| crystal | symmetry | system | theory | remark | volume [Å³/atom] | observed |
|---|---|---|---|---|---|---|
| Ga3Al2P5 | R3m, #160 | - | PBE | - | 20.9 | - |
| Ta2W3VC6 | Cm, #8 | (010) in-plane biaxial strain of -1% | PBEsol | - | 10.3 | - |
| AgCu2Al | F-43m, #216 | - | LDA | - | 13.1 | - |
| Ca2YInTe5 | P21, #4 | - | PBE | - | 32.9 | - |
| BaCo3Mn4O12 | Im-3, #204 | - | PBE+U | - | 10.6 | - |
| CSi6 | R3m, #160 | - | CHGNet 0.3.0 (machine-learned potential) | doubtful: it relaxed to a cell whose proportions differ from the given one's by over 8% | 16.2 | - |
| MoVS4 | P-6m2, #187 | - | PBE+D3(BJ) | - | 16.9 | - |
| SrCaSn2O6 | Fm-3m, #225 | - | PBEsol | - | 13.2 | - |
| Mg2CdZn3O6 | Pmmm | - | PBEsol | - | 10.3 | - |
| FeCoNi2 | R3m | at 6 GPa | EAM (force field) | - | 10.8 | - |
| Ir2Si | P63/mmc, #194 | under 10 GPa | PBEsol | - | 13.1 | - |
| CdHgZn2Se4 | P3m1, #156 | ordered, space group P3m1, 10% unlike pairs | PBEsol | - | 25.4 | - |
| hcp La | P63/mmc | -2.4% uniaxial strain along [11-20] | BLYP | - | 40.1 | unstrained La (Fm-3m): volume = 37.03 Å³/atom (diffraction) |
| RuO4 | C2/c, #15 | under 6 GPa | vdW-DF-C09 | - | 11.9 | - |
| Sc4InN5 | C2/m | +0.8% uniaxial strain along [001] | PET-OMat-S+D3(BJ) (machine-learned potential) | - | 11.6 | - |
| Cd2STe | P3m1 | - | SevenNet-0 (machine-learned potential) | - | 31.1 | - |
| Ca4GeN4 | P21/c, #14 | (010) in-plane biaxial strain of +1.5% | PET-OMat-S (machine-learned potential) | - | 16.1 | - |
| ZrPt | Pm-3m, #221 | - | PET-OMat-S (machine-learned potential) | - | 18.9 | volume = 18.13 Å³/atom (diffraction) |
| ZnTe | F-43m, #216 | - | Stillinger-Weber (force field) | - | 28.4 | volume = 28.22 Å³/atom (diffraction) |
| Pt3NiAl4 | R3, #146 | (0001) in-plane biaxial strain of -0.5% | LDA | - | 13.6 | - |
| GaAl4P5 | I-4m2 | - | PET-MAD-S 1.6 (machine-learned potential) | - | 20.5 | - |
| RuAl2 | I4/mmm, #139 | uniaxial strain ε = -1% along [100] | SevenNet-0 (machine-learned potential) | - | 14.1 | - |
| Sb2OSe2 | P4/nmm, #129 | - | SevenNet-0+D3(BJ) (machine-learned potential) | - | 22.0 | - |
| MgPbHfTiO6 | F-43m, #216 | - | r²SCAN | - | 12.6 | - |
| HfRh3 | Pm-3m | -2.4% biaxial strain in the (001) plane | r²SCAN | - | 14.7 | unstrained HfRh3 (Pm-3m): volume = 14.96 Å³/atom (diffraction) |
| ZrGeO4 | I-4m2, #119 | - | LDA | - | 12.2 | ZrGeO4 (I41/a): volume = 10.41 Å³/atom (diffraction) |
| TiHf2NbO8 | Pmmm | -1.2% biaxial strain in the (100) plane | PBEsol | - | 11.6 | - |
| Mg2CdZnO4 | I4/mmm, #139 | - | PBE | - | 11.0 | - |
| LiBr | P63/mmc, #194 | - | PBEsol | - | 19.7 | LiBr (Fm-3m): volume = 20.81 Å³/atom (diffraction) |
| Hg3SeTe2 | P3m1, #156 | - | r²SCAN | - | 33.6 | - |
| ZrTiSiGe | Pmmm, #47 | uniaxial strain ε = +3% along [001] | r²SCAN | - | 17.4 | - |
| CuO | Cmce | +2.4% biaxial strain in the (001) plane | r²SCAN+rVV10 | - | 10.3 | unstrained CuO (C2/c): volume = 10.13 Å³/atom (diffraction) |